First-principles data

Within r²SCAN, SrGaAlTeSe3 (Aem2, orthorhombic) (in the SrInAlTeSe3 lattice) (remark: without LO-TO splitting) is found to have a top optical phonon of 377 cm⁻¹. TiSn3Se8 (P2/m) was studied in r2SCAN+D3(BJ) (remark: without LO-TO splitting), where its top optical phonon equals 276 cm⁻¹. Within r²SCAN, YTeF (P-6m2, hexagonal) (remark: without LO-TO splitting) is found to have a top optical phonon of 265 cm⁻¹. half-Heusler MgCuSb was studied in PET-OMat-S (machine-learned potential) (remark: without LO-TO splitting), where its top optical phonon equals 206 cm⁻¹. ZrIr2Zn (P4/mmm, tetragonal) was studied in GGA-PBEsol (remark: without LO-TO splitting), where its top optical phonon equals 225 cm⁻¹. Within PET-MAD-S 1.6 (machine-learned potential), delafossite PdCoO2 (+2.4% isotropic strain within the (0001) plane) (remark: without LO-TO splitting) is found to have a top optical phonon of 693 cm⁻¹. When unstrained PdCoO2 (delafossite, R-3m) is measured, the highest zone-centre phonon is 730 cm⁻¹ (single crystal). Hg8Se3Te5 (P3m1) was studied in r²SCAN (remark: without LO-TO splitting), where its top optical phonon equals 163 cm⁻¹. rock salt GaN (Fm-3m, cubic) (-3% isotropic strain within the (111) plane) was studied in HSE06 (remark: without LO-TO splitting), where its top optical phonon equals 327 cm⁻¹. In the lab, unstrained GaN (F-43m) shows a highest zone-centre phonon of 552 cm⁻¹. Ga4AlP2As3 (R3m, rhombohedral) (+3% (0001) biaxial strain, out-of-plane dimension fixed) was studied in GGA-PBEsol (remark: without LO-TO splitting), where its top optical phonon equals 380 cm⁻¹. TaRhAu2 (P4/mmm, tetragonal) was studied in GGA-PBEsol (remark: without LO-TO splitting), where its top optical phonon equals 183 cm⁻¹. YGa2AlN4 (Pm, monoclinic) was studied in SevenNet-l3i5 (machine-learned potential) (remark: without LO-TO splitting), where its top optical phonon equals 757 cm⁻¹. Sr4ZnCdBi4 (Cm, monoclinic) (+2.4% isotropic strain within the (001) plane) was studied in GGA-PBEsol (remark: without LO-TO splitting), where its top optical phonon equals 153 cm⁻¹. Within PET-OMat-S (machine-learned potential), AgAuSn4 (P4/mmm, tetragonal) (remark: without LO-TO splitting) is found to have a top optical phonon of 121 cm⁻¹. Within r²SCAN, Hg2Ge2P3Sb (C2, monoclinic) (remark: without LO-TO splitting) is found to have a top optical phonon of 359 cm⁻¹. Al2Ga2P2NSb (Pmm2, orthorhombic) was studied in PET-OMAD-S (machine-learned potential) (remark: without LO-TO splitting), where its top optical phonon equals 508 cm⁻¹. Within HSE06, Hf2VIn (P4/mmm) (remark: without LO-TO splitting) is found to have a top optical phonon of 216 cm⁻¹. Within rVV10, ZrSn2Se4Te2 (P3m1, trigonal) (remark: without LO-TO splitting) is found to have a top optical phonon of 222 cm⁻¹. BaSrSn (F-43m, cubic) was studied in vdW-DF2 (remark: without LO-TO splitting), where its top optical phonon equals 92 cm⁻¹. ZnSiN2 (R-3m, rhombohedral) (under an applied pressure of 8 GPa) was studied in GGA-PBEsol (remark: without LO-TO splitting), where its top optical phonon equals 750 cm⁻¹. stannite Cu2ZnSnS4 was studied in GGA-PBEsol (remark: without LO-TO splitting), where its top optical phonon equals 343 cm⁻¹. Experimentally, Cu2ZnSnS4 (I-4) has a highest zone-centre phonon of 352 cm⁻¹ (single crystal, polarised Raman scattering). SrH2SnO2BrCl (Cm) was studied in GGA-PBEsol (remark: without LO-TO splitting), where its top optical phonon equals 3578 cm⁻¹. Within rVV10, MgAl2SnO6 (P-3m1) (remark: without LO-TO splitting) is found to have a top optical phonon of 896 cm⁻¹. SrCaZnAs2 (Cmc2_1, orthorhombic) was studied in PET-OMAD-S (machine-learned potential) (remark: without LO-TO splitting), where its top optical phonon equals 256 cm⁻¹. SrMgPtGe2 (I-4m2, tetragonal) (+2.25% (001) biaxial strain, out-of-plane dimension fixed) was studied in HSE12 (remark: without LO-TO splitting), where its top optical phonon equals 274 cm⁻¹. Within rVV10, Cu2SbAsS8 (C2, monoclinic) (in the Cu2SbPS8 lattice) (remark: without LO-TO splitting) is found to have a top optical phonon of 420 cm⁻¹. NaZnBi (P63mc) was studied in GGA-PBEsol (remark: without LO-TO splitting), where its top optical phonon equals 176 cm⁻¹. Within MACE-MPA-0 (machine-learned potential), Cu4SSeTe2 (P3m1, trigonal) (remark: without LO-TO splitting) is found to have a top optical phonon of 252 cm⁻¹. Sr2In (I4/mmm, tetragonal) was studied in optB88-vdW (remark: without LO-TO splitting), where its top optical phonon equals 107 cm⁻¹. pirquitasite (Ag2ZnSnS4) (I-4, tetragonal) was studied in SevenNet-0 (machine-learned potential) (remark: without LO-TO splitting), where its top optical phonon equals 294 cm⁻¹. Within MACE-MPA-0 (machine-learned potential), LaRh2Zn2B (P4/mmm, tetragonal) (remark: without LO-TO splitting) is found to have a top optical phonon of 478 cm⁻¹. Na3TaSe4 (I-42m) (at 3 GPa) was studied in r2SCAN+D3(BJ)-ATM (remark: without LO-TO splitting), where its top optical phonon equals 293 cm⁻¹. Within HSE06, Ga5AlAs4Sb2 (Pmm2, orthorhombic) (in the Ga5AlP4Sb2 lattice) (remark: without LO-TO splitting) is found to have a top optical phonon of 387 cm⁻¹.